Calculated properties

Q: What does PBE+D3(BJ) give for WSeTe in P-6m2?
A: The elastic constant C33 is 69.68 GPa and the elastic constant C44 is 27.09 GPa.

Task: estimate the DFT (PBEsol) result for Pb3S2Se in P-3m1.
Answer: elastic constant C33 82.91 GPa, elastic constant C44 50.01 GPa, Poisson's ratio (Hill average) 0.267, longitudinal speed of sound in a polycrystal 3.553 km/s, transverse speed of sound in a polycrystal 2.005 km/s and elastic Debye temperature 222.5 K

Task: estimate the PBE+D3(BJ) result for ordered GaSe₀.₅S₀.₅ in No. 186.
Answer: elastic constant C33 38.33 GPa, elastic constant C44 9.61 GPa and Poisson's ratio (Hill average) 0.240

Task: estimate the DFT (PBEsol) result for tetragonal gamma-LiAlO₂.
Answer: elastic constant C33 171.5 GPa, elastic constant C44 59.27 GPa, Poisson's ratio (Hill average) 0.278, longitudinal speed of sound in a polycrystal 7.867 km/s, transverse speed of sound in a polycrystal 4.361 km/s and elastic Debye temperature 661.4 K
As measured, LiAlO2 (phase not stated) has a Debye temperature of 676 K (calorimetric, low-temperature heat capacity).

Q: What does r²SCAN+D3(BJ) give for ordered Cd₀.₅Hg₀.₅Te in No. 156?
A: The elastic constant C33 is 73.24 GPa, the elastic constant C44 is 11.06 GPa, the Poisson's ratio (Hill average) is 0.356, the longitudinal speed of sound in a polycrystal is 2.974 km/s, the transverse speed of sound in a polycrystal is 1.406 km/s and the elastic Debye temperature is 144.4 K.

Q: What does DFT (PBEsol) give for CdTiO₃ in No. 161?
A: The elastic constant C33 is 174.5 GPa, the elastic constant C44 is 54.06 GPa, the Poisson's ratio (Hill average) is 0.312, the longitudinal speed of sound in a polycrystal is 6.157 km/s, the transverse speed of sound in a polycrystal is 3.219 km/s and the elastic Debye temperature is 479.2 K.
Measurements on CdTiO3 (perovskite structure, Pnma) find a longitudinal speed of sound of 7.36 km/s (polycrystal, bulk density 6.11 g/cm3) and a transverse speed of sound of 3.94 km/s (polycrystal, bulk density 6.11 g/cm3).

Q: What does DFT (PBE) give for defect chalcopyrite CdGa₂Se₄?
A: The elastic constant C33 is 47.61 GPa, the elastic constant C44 is 26.56 GPa, the Poisson's ratio (Hill average) is 0.255, the longitudinal speed of sound in a polycrystal is 3.367 km/s, the transverse speed of sound in a polycrystal is 1.931 km/s and the elastic Debye temperature is 212.8 K.

Q: What does DFT-LDA give for tetragonal SiS₂?
A: The elastic constant C33 is 66.77 GPa and the elastic constant C44 is 45.65 GPa.

Task: estimate the DFT (PBEsol) result for ordered Sn₀.₁₂₅Si₀.₈₇₅ in No. 121 (using the GeSi₇ cell parameters).
Answer: elastic constant C33 160.3 GPa, elastic constant C44 66.93 GPa, Poisson's ratio (Hill average) 0.282, longitudinal speed of sound in a polycrystal 7.485 km/s, transverse speed of sound in a polycrystal 4.127 km/s and elastic Debye temperature 501.5 K

Task: estimate the DFT (PBEsol) result for hexagonal close-packed Rb.
Answer: elastic constant C33 5.56 GPa and elastic constant C44 0.87 GPa

Task: estimate the r2SCAN meta-GGA result for ZrSiC₂ in No. 156.
Answer: elastic constant C33 344.1 GPa, elastic constant C44 4.72 GPa and Poisson's ratio (Hill average) 0.398

Task: estimate the optB88-vdW result for ZrSe₂ in No. 164.
Answer: elastic constant C33 47.58 GPa, elastic constant C44 14.67 GPa and Poisson's ratio (Hill average) 0.230

Q: What does DFT (PBE) give for GaN?
A: The elastic constant C33 is 353.5 GPa, the elastic constant C44 is 88.92 GPa, the Poisson's ratio (Hill average) is 0.249, the Vickers hardness (empirical estimate) is 15.65 GPa, the longitudinal speed of sound in a polycrystal is 7.247 km/s and the transverse speed of sound in a polycrystal is 4.188 km/s.
As measured, GaN (P63mc) has a C33 of 398 GPa (wurtzite), a C44 of 101 GPa (wurtzite), a Poisson's ratio of 0.23 (wurtzite), a microindentation hardness of 10.2 GPa (wurtzite), a longitudinal speed of sound of 8 km/s (wurtzite) and a transverse speed of sound of 4.444 km/s (single crystal, average of measured single-crystal elastic constants).

Task: estimate the DFT (PBEsol) result for TaVN in No. 129.
Answer: elastic constant C33 493.6 GPa, elastic constant C44 130.6 GPa, Drude plasma energy (mean over directions) 5.060 eV, Drude plasma energy (in the basal plane) 5.791 eV, Drude plasma energy (along c) 3.122 eV and resistivity times mean free path, ρλ (mean over directions) 11.19 10⁻¹⁶ Ω m²

Task: estimate the DFT (PBEsol) result for AlN.
Answer: elastic constant C33 358.0 GPa, elastic constant C44 112.0 GPa, Poisson's ratio (Hill average) 0.251, Vickers hardness (empirical estimate) 18.16 GPa, longitudinal speed of sound in a polycrystal 10.55 km/s and transverse speed of sound in a polycrystal 6.077 km/s
When it is measured, the C33 is 395 GPa (hexagonal, single crystal, 298 K), the C44 is 118 GPa (hexagonal, single crystal, 298 K), the Poisson's ratio is 0.24 (ceramic), the Knoop hardness is 1200 kgf/mm², or 11.77 GPa (wurtzite, 300 K), the longitudinal speed of sound is 10400 m/s (single crystal, thickness extensional mode) and the transverse speed of sound is 6.27 km/s (ceramic, hot pressed, 1% porosity).

Q: What does DFT (PBE) give for Ga₂AlN₃ in No. 119?
A: The elastic constant C33 is 258.5 GPa, the elastic constant C44 is 153.8 GPa, the Poisson's ratio (Hill average) is 0.248, the Vickers hardness (empirical estimate) is 16.29 GPa, the longitudinal speed of sound in a polycrystal is 7.973 km/s and the transverse speed of sound in a polycrystal is 4.614 km/s.